* Ca3LaCd4Si4 in C2/m: r2SCAN average DOS within approximately ±0.4 eV of the Fermi level 0.344 states/eV per atom, highest Gamma-point phonon wavenumber of the calculated cell 308.0 cm-1
* Sn<sub>4</sub>SiGe<sub>5</sub> in Imm2, -3% isotropic strain within the (010) plane: PBEsol atomic volume 26.1 Å3/atom
* KZn₂BO₃Cl₂ in R32: HSE06 theoretical bandgap energy 5.59 eV [experiment: optical gap 6.42 eV (UV absorption edge)]
* SnGeSe<sub>2</sub> in Cm: rVV10 highest Gamma-point phonon wavenumber of the calculated cell 219.8 cm-1, E<sub>mix</sub> (ref. GeSe and SnSe, both I4/m) 6.176 meV/atom
* β-WB, uniaxial strain ε = -2.4% along [010]: HISS average DOS within approximately ±0.2 eV of the Fermi level 0.285 states/eV per atom, Fermi velocity averaged over the Fermi surface 8.394 10⁵ m/s, E<sub>strained</sub> − E<sub>unstrained</sub> 9.633 meV/atom, longitudinal stress in uniaxial tension (+) or compression (−) -13.06 GPa
* Ag<sub>3</sub>PO<sub>4</sub> in P-3m1, uniaxial strain ε = +1% along [11-20]: PBEsol atomic volume 13.5 Å3/atom [experiment: unstrained Ag3PO4 (P-43n): volume 13.68 Å³/atom (diffraction)]
* Pt<sub>3</sub>STe<sub>3</sub>Se<sub>2</sub> in R3: HSE06+D3(BJ) (remark: doubtful: the cell and its end members may not have kept one structure) E<sub>mix</sub> (ref. Pt<sub>3</sub>SSe<sub>5</sub> and Pt<sub>3</sub>STe<sub>5</sub>, both R3) 1.173 meV/atom
* Hg<sub>2</sub>PtCu<sub>3</sub> in P-3m1: PET-OMat-S (machine-learned potential) wavenumber of the lowest-lying optical phonon at the Brillouin zone centre (negative if imaginary) 59.18 cm-1
* Hf<sub>3</sub>ZrC<sub>4</sub> in Pmmm: PET-OMAD-S (machine-learned potential) E<sub>form</sub> -0.99 eV atom⁻¹
* AgZnVO4 in I-4, +1.6% biaxial strain in the (100) plane, other dimensions held: HSE06 wavenumber of the lowest-lying optical phonon at the Brillouin zone centre (negative if imaginary) 53.32 cm-1
* RbGeSbBr6 in P312: r2SCAN atomic volume 38.5 Å3/atom
* WNi<sub>3</sub> in Pm-3m: OFR2 E<sub>form</sub> 0.12 eV atom⁻¹
* SrMg2SbBi in P3m1: r2SCAN effective mass of electrons 0.31 m_0
* Li<sub>2</sub>O in Pnma, uniaxial strain ε = +0.8% along [100]: rigid-ion Morse (force field) atomic volume 7.8 Å3/atom [experiment: unstrained Li2O (Fm-3m): volume 8.26 Å³/atom (diffraction)]
* Ag2PbSTe2 in Cmc21: PBEsol wavenumber of the lowest-lying optical phonon at the Brillouin zone centre (negative if imaginary) 20.41 cm-1
* HfV<sub>3</sub>CN<sub>3</sub> in Amm2: r2SCAN average DOS within approximately ±0.2 eV of the Fermi level 0.523 states/eV per atom